Computed values

PET-OMat-S (machine-learned potential) predicts that WC-type tantalum carbide ([11-20], [1-100] shear strain component = +3.38%) has a strain energy of 5.939 meV atom⁻¹ and a τ of 4.961 GPa.
GFN1-xTB (tight binding) predicts that ε-titanium monoxide has a minimum optical phonon frequency ω_min at the Γ point (imaginary modes negative) of 179.5 cm^-1.
r2SCAN predicts that MnHfN2 (manganese hafnium nitride) (P3m1, No. 156) (with the lattice vectors of ZnHfN2) has a mean nearest-neighbor separation of 2.036 Å and a ⟨dNN⟩ (Mn site, 4-fold coordination) of 2.104 Å.
PBEsol predicts that BaPt3P (barium platinum phosphide) (P4mm, No. 99) has a formation energy per atom of -0.77 eV atom⁻¹.
GAM predicts that SnSiC (Cm, No. 8) (with the lattice vectors of GeSiC) has a D(E) averaged from about 0.2 eV below to about 0.2 eV above EF of 0.225 states/eV per atom.
LDA predicts that ZrNb2ReS8 (zirconium niobium rhenium sulfide) (P3m1, No. 156) has a D(E) averaged from about 0.4 eV below to about 0.4 eV above EF of 0.598 states/eV per atom and a largest local magnetic moment (spin contribution) of 0.001 μ_B.
r2SCAN predicts that Ba2BiTaO6 (R-3) (remark: doubtful: two programs disagree under PBEsol) has a static dielectric constant of 115.2.
PET-MAD-S 1.6 (machine-learned potential) predicts that YPt4Ag intermetallic (F-43m, No. 216) has a formation energy per atom of -0.79 eV atom⁻¹.
r2SCAN0 gives ordered Zn0.5Cd0.5SnPAs (C2, No. 5) (+3% strain along [001], no Poisson relaxation) a calculated Eg of 1.48 eV.
PBEsol predicts that ordered CsO4I0.5Br0.5 (I-4m2, No. 119) (+0.5% (001) biaxial strain) has a minimum optical phonon frequency ω_min at the Γ point (imaginary modes negative) of -37.38 cm^-1, a direction-averaged optical dielectric constant of 2.596, a mean long-wavelength refractive index of 1.611 and a ne − no of -0.010.
Experiment gives Lu2Si2O7 (C2/m) a volume of 12.51 Å³/atom (293 K, diffraction). r2SCAN gives thortveitite-type lutetium pyrosilicate a volume per atom of 12.5 A^3/atom.
r2SCAN gives ordered BeMgSe1.5Te0.5 (R3m, No. 160) (+2% strain along [1-100], no Poisson relaxation) a minimum optical phonon frequency ω_min at the Γ point (imaginary modes negative) of 31.02 cm^-1, a direction-averaged optical dielectric constant of 5.212 and a mean long-wavelength refractive index of 2.283.
PBEsol gives MgZnHg4S5Se (Cm) a transverse acoustic velocity vT in polycrystalline form of 1.644 km/s and a ΘD (elastic) of 190.5 K.
LDA gives Li3SbSe2S2 (Fmm2, No. 42) (remark: doubtful) a hole effective mass mh* harmonically averaged over directions of 0.631 m0.
HSEsol gives TaV2Ru intermetallic (F-43m, No. 216) a calculated Eg of 0.00 eV.
r2SCANh predicts that FrOsF6 (francium osmium fluoride) (R-3m, No. 166) ((10-10) biaxial strain, ε∥ = +2%, ε⊥ = 0) has a largest local magnetic moment (spin contribution) of 1.710 μ_B, a strain energy of 1.558 meV atom⁻¹ and an average in-plane stress (σxx + σyy)/2 (tensile > 0) of 0.584 GPa.
HSE06 predicts that VCr3B2 (vanadium chromium boride) (Fmm2, No. 42) has a volume per atom of 9.4 A^3/atom.
PBEsol gives chalcopyrite cadmium germanium phosphide (I-42d, No. 122) (-0.5% (001) biaxial strain) a strain energy of 0.342 meV atom⁻¹ and an average in-plane stress (σxx + σyy)/2 (tensile > 0) of -0.498 GPa.
PET-OMAD-S (machine-learned potential) gives ordered Sc0.5Al0.5N (C2/m, No. 12) (uniaxially strained by -1% along [100]) a strain energy of 1.358 meV atom⁻¹ and a uniaxial stress (+ tensile, − compressive) of -4.426 GPa.
HSE06 gives manganese ditelluride (MnTe2) (P-3m1, No. 164) a calculated Eg of 0.00 eV.
HSE06 gives BaRu2Sb2 (barium ruthenium antimonide) (I4/mmm, No. 139) a volume per atom of 23.9 A^3/atom.
SevenNet-0+D3(BJ) (machine-learned potential) predicts that ordered In0.5Ga0.5BiS (Cm, No. 8) ([001], [010] shear strain component = +2.25%) (remark: without LO-TO splitting) has a highest optical phonon frequency at Γ of 278 cm^-1.
HSEsol gives Sr2ScAg3 intermetallic (P4/mmm, No. 123) a volume per atom of 25.4 A^3/atom.
r2SCAN gives HfTiCu (I4mm) (+3% uniaxial strain along [100], other dimensions held) a mean nearest-neighbor separation of 2.752 Å, a shortest Ti nearest-neighbour distance of 2.683 Å and a longest Ti–neighbour distance in the first coordination sphere of 3.424 Å.